Formula	Space group	Case	Method	Remark	Result	observed
KTP-type GeO5PRb	-	-	r²SCAN	-	formation energy -2.21 eV per atom	-
Ca2CoReO6	P21/c	-	GGA-PBE	-	volume 11.6 Å³ per atom	-
CuMnGa2O5	C2/m	-	r²SCAN+U	-	volume 10.7 Å³ per atom	-
Bi2O4SeTh	P4/mmm, No. 123	-	r²SCAN+rVV10	-	formation energy -2.25 eV per atom	-
H2NOSc	Pmmn, No. 59	-	r²SCAN+rVV10	-	net magnetic moment 0.00 μB per atom	-
YMgNi	Cmcm	-	r²SCAN	-	net magnetic moment 0.00 μB per atom	-
Cu9O8	P-1, No. 2	-	r²SCAN	-	formation energy -0.67 eV per atom	-
BiLi3O4	P42/mnm, No. 136	-	r²SCANh	-	volume 9.9 Å³ per atom	-
MgMn(CO3)2	R-3	start: r²SCAN	DFT (r²SCAN)	-	band gap of the r2SCAN run from which G0W0 starts 3.68 eV	-
Cu3PSeS3	P21	-	DD-r²SCANH with spin-orbit coupling	-	excess of the least direct gap over the band gap by DD-r2SCANH 0.10 eV	-
MnTiV	P4/nmm, No. 129	-	r²SCAN	-	calculated band gap 0.00 eV	-
EuIr3Ni2	P6/mmm, No. 191	-	r²SCAN	-	calculated band gap 0.00 eV	-
CuNb2P4Sc2	P-6m2, No. 187	-	r²SCAN	-	density 5.20 g/cm³; energy above competing phases 138 meV/atom; cohesive energy 5.37 eV/atom; states at Fermi level 0.34 per eV per atom	-
BABF	P63/m, No. 176	-	r²SCAN+rVV10	-	volume 11.9 Å³ per atom	volume = 12.12 Å³/atom (diffraction)
AgKO2	Cmcm, No. 63	-	r²SCAN	-	density 3.98 g/cm³; energy above competing phases 6 meV/atom; cohesive energy 3.13 eV/atom	-
potassium tetrabromoplatinate(II)	P4/mmm, No. 123	compare: mixture	RPBE	-	volume in RPBE 40.04 Å³ per atom; formation energy in RPBE -1.145 eV per atom	formation enthalpy = -923.4 kJ/mol
cubic tin dioxide	Pa-3, No. 205	-	GGA-PBE	-	density 7.25 g/cm³; energy above competing phases 102 meV/atom; cohesive energy 4.65 eV/atom	SnO2 (P42/mnm): density = 6.95 g/cm³ (298 K), cohesive energy = 4.76 eV per atom (heats of formation)
scheelite-type NH4ReO4	I41/a	-	r²SCAN+rVV10	-	volume 10.8 Å³ per atom	volume = 11.21 Å³/atom (120 K, diffraction)
BiGdO6Sc2	Pmn21, No. 31	-	r²SCAN	the magnetic order is undecided	net magnetic moment 0.70 μB per atom	-
Au4Cu3Li3Pt2	P4/mmm, No. 123	-	r²SCAN	-	density 13.65 g/cm³; energy above competing phases 15 meV/atom; cohesive energy 3.81 eV/atom; states at Fermi level 0.30 per eV per atom	-
Be11C4N2	I4/mmm	-	r²SCAN	-	energy above competing phases 43 meV/atom	-
B4MoV	P21/m, No. 11	-	r²SCAN	-	net magnetic moment 0.00 μB per atom	-
Ga4Mn6Pt9	C2/m, No. 12	-	r²SCAN	-	formation energy -0.69 eV per atom	-
rock-salt potassium chloride	-	-	r²SCAN+rVV10	-	density 2.04 g/cm³; energy above competing phases -344 meV/atom; cohesive energy 3.41 eV/atom	density = 1.98 g/cm³ (cubic, 298 K), cohesive energy = 3.24 eV per atom